Task: estimate the r2SCAN+D3(BJ) result for a 2D form of InGaSe$_{3}$ (Cmc2$_{1}$) (1 ML).
Answer: electron effective mass m* 0.27 m_e

Task: estimate the HSE06 result for Pd$_{2}$PtZn$_{2}$O$_{8}$ (C2/m) (remark: doubtful: it includes the strain energy of another functional's geometry).
Answer: excess enthalpy over a mechanical mixture of C2/m Pd$_{3}$Zn$_{2}$O$_{8}$ and C2/m Pt$_{3}$Zn$_{2}$O$_{8}$ -0.728 meV/atom

Q: What does PET-OMat-S (machine-learned potential) give for the (0001) VRh$_{3}$ surface (P6$_{3}$/mmc) (film 10.7 angstroms in thickness)?
A: The surface formation energy is 2.1 J/m2.

Q: What does r²SCAN give for HfFe$_{2}$Ge (Fm$\bar{3}$m) (remark: without LO-TO splitting)?
A: The maximum zone-center phonon frequency (no LO-TO splitting) is 282 1/cm.

Q: What does TM give for the (100) surface of ZrAg2 (I4/mmm) (3.5 Å film) (remark: doubtful: it includes the strain energy of another functional's geometry)?
A: The surface formation energy is 1.9 J/m2.

Task: estimate the MACE-MPA-0 (machine-learned potential) result for the (010) triiron boride surface (Pnma) (film 9.8 angstroms in thickness).
Answer: surface formation energy 3.1 J/m2

Task: estimate the HSE06 result for Ga$_{5}$AlAs$_{3}$Sb$_{3}$ (Cm).
Answer: theoretical largest gap near E$_{F}$ 0.974 eV and theoretical E$_{LUMO}$ − E$_{HOMO}$ 0.974 eV

Q: What does r²SCAN give for K3HWOS4 (Pmn21)?
A: The cell length a is 9.616 Å, the lattice parameter b is 6.410 Å and the cell length c is 8.140 Å.

Q: What does GGA-PBEsol give for neutral interstitial hydrogen in RbCrCl$_{3}$ (C2/c) (40-atom supercell) (remark: not the ground state)?
A: The net spin magnetic moment per cell is 31 Bohr magnetons and the maximum atom-resolved spin moment is 3.469 Bohr magnetons.

Q: What does HSE06 give for a palladium-on-titanium substitution (site 1 of 2) in La$_{4}$Ti$_{3}$O$_{12}$ (R$\bar{3}$) (1/6 substitution)?
A: The cell length a is 5.557 Å, the cell length c is 26.11 Å, the mean distance between the dopant and its 6 nearest neighbours is 1.979 Å and the relative change in volume per atom is 0.228 %.

Task: estimate the PBEsol+DMFT result for the (001) Cs$_{2}$VF$_{4}$ surface (I4/mmm) (film 21.9 angstroms in thickness) (remark: not the ground state).
Answer: maximum long-time d-shell magnetic moment in the paramagnetic phase 2.967 Bohr magnetons and largest unscreened (instantaneous) d-shell local moment 3.002 Bohr magnetons

Experiment gives FeSi2 (Cmce) a = 9.877, b = 7.8, c = 7.832 Å (300 K, neutron powder diffraction, on the paper's own axes).
Q: What does HSE06 give for FeSi2 (Cmce)?
A: The cell length a is 9.779 Å, the lattice parameter b is 7.651 Å and the cell length c is 7.728 Å.

Task: estimate the LDA result for a phosphorus-on-sulfur substitution (4-fold site) in a sheet of HRhS$_{2}$ (1/16 substitution) (remark: doubtful).
Answer: work function φ 5.5 eV

Task: estimate the HSE06 result for the (100) B$_{3}$N$_{2}$P surface (I$\bar{4}$m2) (film 6.9 angstroms in thickness) (remark: doubtful: it includes the strain energy of another functional's geometry).
Answer: surface formation energy 1.3 J/m2

Task: estimate the r2SCAN+D3(BJ) result for a 2D form of ZrTi$_{2}$SnSe$_{8}$ (C2/m) (1 ML).
Answer: density of states within about 0.2 eV of the Fermi energy 0.108 states/eV per atom

Task: estimate the vdW-DF-C09 result for LaZr$_{2}$Ir$_{2}$ (I4/mmm).
Answer: density of states within about 0.4 eV of the Fermi energy 0.764 states/eV per atom

Q: What does HSE06 give for neutral antisite titanium on the aluminum sublattice in TiRh$_{2}$Al (I4/mmm) (32-atom supercell)?
A: The density of states within about 0.4 eV of the Fermi energy is 0.344 states/eV per atom.

Task: estimate the r²SCAN result for the (111) L12 titanium trialuminide surface (Pm$\bar{3}$m) (film 4.6 angstroms in thickness).
Answer: density of states within about 0.2 eV of the Fermi energy 0.631 states/eV per atom

Q: What does GGA-PBEsol give for the (110) Fe$_{4}$Pt$_{3}$Ni surface (P4/mmm) (film 5.6 angstroms in thickness)?
A: The net magnetic moment μ is 1.8 μB per atom.

Task: estimate the SOGGA result for Mg$_{4}$HfZrFe$_{2}$Rh$_{8}$ (I4/mmm) (remark: doubtful: it includes the strain energy of another functional's geometry).
Answer: ΔH$_{f}$ -0.5 eV atom⁻¹

Q: What does TM give for PtPd6Au (P4/mmm)?
A: The density of states within about 0.4 eV of the Fermi energy is 1.563 states/eV per atom.

Task: estimate the HSE06+D3(BJ) result for a neutral sulfur vacancy (site 1 of 3) in Sn$_{4}$S$_{3}$Se$_{2}$Te$_{3}$ (P3m1) (36-atom supercell).
Answer: density of states within about 0.4 eV of the Fermi energy 0.147 states/eV per atom

Q: What does rev-vdW-DF2 give for a neutral Te vacancy (6-fold site) in BaCaMgTe3 (Cmcm) (36-atom cell, from the pure elements) (remark: doubtful: it includes the strain energy of another functional's geometry)?
A: The energy of formation is 3.4 eV.

Q: What does r²SCAN give for a neutral Au interstitial in Au2Ni3Sn2 (R-3m) (28-atom cell)?
A: The density of states within about 0.4 eV of the Fermi energy is 0.443 states/eV per atom.